DFT results

Experiment gives Sr2CaMoO6 (P21/c) a band gap of 2.7 eV (powder, diffuse reflectance). We ran r²SCAN on Sr2CaMoO6 (P2_1/c) and found that its calculated electronic band gap is 2.78 eV.
When the (110) face of Fe2GaB2 (I4_1/amd) is calculated with r²SCAN, the E_surf is 1.81 J/m^2.
When AuAlTe2 (Ibam) is calculated with r²SCAN+rVV10, the formation energy per atom is -0.34 eV/atom.
When Hf2PbC MAX phase is calculated with r²SCAN, the density ρ is 13.32 g/cm^3, the cohesive energy Ec is 6.51 eV/atom and the DOS at the Fermi level is 0.36 per eV per atom.
We ran r²SCAN+rVV10 on Li2BaBi4O12 (C2/m) and found that its atomic volume is 14.7 Å³ per atom.
We ran HSE on Ca4P2O (I4/mmm) and found that its calculated electronic band gap is 2.04 eV.
When the (010) face of Ag2TeO3 (P2_1/c) is calculated with r²SCAN, the E_surf is 0.38 J/m^2.
We ran r²SCAN on WPt4 (I4/m) and found that its atomic volume is 15.2 Å³ per atom.